Computed values

According to r2SCAN+D4, Mg2ZnN2 [I4/mmm] (+2% uniaxial strain along [100]) has a calculated energy gap of 0.64 eV.
At the HSE06 hybrid DFT level, AlPS2TeSe [P1, no. 1] (m/n superlattice, m = 2, n = 2) shows a calculated energy gap of 1.89 eV.
According to r2SCAN meta-GGA, Pd3Se2 [R32, no. 155] (pressure: 2.5 GPa) has a calculated energy gap of 0.00 eV.
According to HSE12, Ni3Pt [R-3m, no. 166] has a calculated energy gap of 0.00 eV.
At the DFT (PBEsol) level, ScRbGeCl6 [P312, no. 149] shows a calculated energy gap of 3.11 eV.
According to r2SCAN meta-GGA, ordered In0.75Al0.25P0.25Sb0.75 [P3m1, no. 156] has a calculated energy gap of 0.00 eV.
According to r2SCAN+rVV10, Al2In2N3P [Pmm2, no. 25] (cell parameters taken from Ga2Al2N3P) has a calculated energy gap of 0.41 eV.
At the HSE06 hybrid DFT level, Li2O [Fm-3m] shows a calculated energy gap of 6.66 eV. In the lab, it shows a band gap of 8.0 eV.